Calculated properties

Calculations on Ba2ZrTiSe6 (P-3m1) (at a pressure of 1.5 GPa) with RPBE yield an average DOS within approximately ±0.2 eV of the Fermi level of 0.301 states/eV per atom.
Calculations on Au3Pd2Cu2Al2 (P3m1) (+1.5% uniaxial deformation along [0001], cell otherwise fixed) with DFT-PBE yield an average DOS within approximately ±0.2 eV of the Fermi level of 0.344 states/eV per atom.
With vdW-DF-C09, we obtain for FeCoPtNi (Pmm2) (ε_[010] = -0.8%, uniaxial) an average DOS within approximately ±0.2 eV of the Fermi level of 1.036 states/eV per atom, a Fermi velocity averaged over the Fermi surface of 2.758 10⁵ m/s, a spin polarization near the Fermi level of -59.44 % and a maximum atom-resolved spin moment of 2.717 μB.
Calculations on Fe3Sn (Pm-3m) with DFT-PBE yield an average DOS within approximately ±0.2 eV of the Fermi level of 0.791 states/eV per atom, a Fermi velocity averaged over the Fermi surface of 3.002 10⁵ m/s, a spin polarization near the Fermi level of -21.47 %, a shear modulus (VRH average) of 59.23 GPa, an aggregate Young's modulus Y (VRH) of 153.3 GPa and a C11 of 166.7 GPa.
With DFT (LDA), we obtain for NaLiTe2 (P6_3/mmc) (remark: doubtful) an average DOS within approximately ±0.2 eV of the Fermi level of 0.114 states/eV per atom.
Calculations on CdCuO2 (P3m1) (+2.4% uniaxial deformation along [0001], cell otherwise fixed) with RPBE+D3 yield an average DOS within approximately ±0.2 eV of the Fermi level of 0.612 states/eV per atom, a spin polarization near the Fermi level of -39.34 % and a maximum atom-resolved spin moment of 0.509 μB.
Calculations on hcp Ru (P63/mmc) (+3% biaxial strain in the (10-10) plane) with DFT-r2SCAN yield an average DOS within approximately ±0.2 eV of the Fermi level of 0.834 states/eV per atom, a Fermi velocity averaged over the Fermi surface of 6.571 10⁵ m/s, a strain-induced change in total energy of 48.54 meV atom⁻¹ and an average in-plane stress (σxx + σyy)/2 (tensile > 0) of 18.45 GPa.
With LDA (VWN), we obtain for β-cobalt metal an average DOS within approximately ±0.2 eV of the Fermi level of 1.162 states/eV per atom, a Fermi velocity averaged over the Fermi surface of 3.688 10⁵ m/s, a spin polarization near the Fermi level of -71.60 % and a maximum atom-resolved spin moment of 1.642 μB. Experiment gives Co (cubic close-packed (fcc), nanocrystalline, Fm-3m) an ordered moment of 1.8 μB (film, 21.6 nm, for Co, 300 K, SQUID magnetometry).
Calculations on hexagonal tungsten mononitride (P-6m2) (-2.25% biaxial (0001) strain at constant perpendicular cell length) with DFT-r2SCAN yield an average DOS within approximately ±0.2 eV of the Fermi level of 0.469 states/eV per atom, a Fermi velocity averaged over the Fermi surface of 7.693 10⁵ m/s, a strain-induced change in total energy of 29.76 meV atom⁻¹ and an average in-plane stress (σxx + σyy)/2 (tensile > 0) of -21.75 GPa.
With DFT-r2SCAN, we obtain for Co2PBr (P-6m2) (-0.5% (0001) biaxial strain) (remark: doubtful) an average DOS within approximately ±0.2 eV of the Fermi level of 0.332 states/eV per atom.
Calculations on InGaO3 (Pm-3m) with vdW-DF-C09 (remark: doubtful) yield an average DOS within approximately ±0.2 eV of the Fermi level of 0.363 states/eV per atom.
With vdW-DF-cx, we obtain for NiCdGa4Bi4 (C222) (at 1.5 GPa) an average DOS within approximately ±0.2 eV of the Fermi level of 0.497 states/eV per atom.
With rev-vdW-DF2, we obtain for bcc elemental magnesium an average DOS within approximately ±0.2 eV of the Fermi level of 0.384 states/eV per atom.
Calculations on MnP-type NiSi (Pnma) with optB88-vdW yield an average DOS within approximately ±0.2 eV of the Fermi level of 0.264 states/eV per atom.
With PW91, we obtain for WZrS3Se (P3m1) (at a pressure of 4 GPa) an average DOS within approximately ±0.2 eV of the Fermi level of 0.277 states/eV per atom.
With DFT-r2SCAN, we obtain for CdHfBi2 (R-3m) an average DOS within approximately ±0.2 eV of the Fermi level of 0.363 states/eV per atom and a Fermi velocity averaged over the Fermi surface of 7.928 10⁵ m/s.
Calculations on Hf2NbO6 (P-3m1) with SCAN yield an average DOS within approximately ±0.2 eV of the Fermi level of 0.681 states/eV per atom.
With DFT (LDA), we obtain for TaW2Co2 (I4/mmm) an average DOS within approximately ±0.2 eV of the Fermi level of 1.056 states/eV per atom.
With PW91, we obtain for NiFe2Co (I4/mmm) an average DOS within approximately ±0.2 eV of the Fermi level of 1.099 states/eV per atom, a Fermi velocity averaged over the Fermi surface of 2.683 10⁵ m/s, a spin polarization near the Fermi level of -28.99 % and a maximum atom-resolved spin moment of 2.527 μB.
With DFT-PBEsol, we obtain for Ru3Pt (Immm) an average DOS within approximately ±0.2 eV of the Fermi level of 1.416 states/eV per atom and a Fermi velocity averaged over the Fermi surface of 3.283 10⁵ m/s.
Calculations on 3C-metallic silver with LAK yield an average DOS within approximately ±0.2 eV of the Fermi level of 0.274 states/eV per atom and a Fermi velocity averaged over the Fermi surface of 14.45 10⁵ m/s.
Calculations on CoPt2NiSi4 (Pm) with DFT-r2SCAN yield an average DOS within approximately ±0.2 eV of the Fermi level of 0.280 states/eV per atom.
With DFT-PBEsol, we obtain for Li3SeS2 (P4/mmm) (at a pressure of 15 GPa) an average DOS within approximately ±0.2 eV of the Fermi level of 0.235 states/eV per atom.
Calculations on NaLi2 (Fd-3m) (at 2.5 GPa) with WC yield an average DOS within approximately ±0.2 eV of the Fermi level of 0.469 states/eV per atom.
With DFT (LDA), we obtain for InLiO (P4/mmm) an average DOS within approximately ±0.2 eV of the Fermi level of 0.157 states/eV per atom.
With DFT-PBEsol, we obtain for CoRh3 (Cmmm) an average DOS within approximately ±0.2 eV of the Fermi level of 1.738 states/eV per atom, a Fermi velocity averaged over the Fermi surface of 3.091 10⁵ m/s, a spin polarization near the Fermi level of -32.48 % and a maximum atom-resolved spin moment of 1.837 μB.
Calculations on Ta2VC3 (Immm) (-2.4% (001) biaxial strain) with DFT-r2SCAN yield an average DOS within approximately ±0.2 eV of the Fermi level of 0.401 states/eV per atom, a strain-induced change in total energy of 27.28 meV atom⁻¹ and an average in-plane stress (σxx + σyy)/2 (tensile > 0) of -17.71 GPa.
With DFT-r2SCAN, we obtain for AgPt3Au2 (C2) (+1.6% biaxial strain in the (001) plane) an average DOS within approximately ±0.2 eV of the Fermi level of 0.622 states/eV per atom, a strain-induced change in total energy of 5.759 meV atom⁻¹ and an average in-plane stress (σxx + σyy)/2 (tensile > 0) of 3.522 GPa.
Calculations on BiTaP2Cl2 (P-6m2) with LDA (VWN) yield an average DOS within approximately ±0.2 eV of the Fermi level of 0.555 states/eV per atom.
With LAK, we obtain for In4As2NSb (Pm) an average DOS within approximately ±0.2 eV of the Fermi level of 0.080 states/eV per atom.
With DFT-PBE, we obtain for NiCuAl (I4mm) (+1% (100) biaxial strain) an average DOS within approximately ±0.2 eV of the Fermi level of 0.469 states/eV per atom, a Fermi velocity averaged over the Fermi surface of 6.164 10⁵ m/s, a strain-induced change in total energy of 0.235 meV atom⁻¹ and an average in-plane stress (σxx + σyy)/2 (tensile > 0) of 0.322 GPa.
Calculations on LaYTe6 (Amm2) (+1.6% biaxial strain in the (001) plane) with optB88-vdW (remark: doubtful) yield an average DOS within approximately ±0.2 eV of the Fermi level of 0.290 states/eV per atom.